DFT results

ordered MnSi₀.₅Ge₀.₅ in P2₁ was studied in PBEsol, where its volume equals 11.8 Å³/atom. Within r²SCAN, Co₇Rh in Imm2 is found to have a volume of 11.2 Å³/atom. When unstrained C2N4O4S3 (C2/c) is measured, the volume is 15.61 Å³/atom (293 K, diffraction). C₂N₄O₄S₃ in C2/c ((001) biaxial strain, ε = -3%) was studied in HSE06+D3, where its volume equals 15.1 Å³/atom. B2 Mo₀.₅W₀.₅ was studied in HSE06, where its volume equals 15.6 Å³/atom. Within r²SCAN, KHg2Cl5 in Immm is found to have a volume of 25.7 Å³/atom. Within PBEsol, MgSO in Imm2 is found to have a volume of 14.4 Å³/atom. SrAsH in R3m (+0.75% biaxial strain in the (0001) plane) was studied in r²SCAN, where its volume equals 22.6 Å³/atom. Within rev-vdW-DF2, NbMoSe4 in R3m (at 8 GPa) is found to have a volume of 18.7 Å³/atom.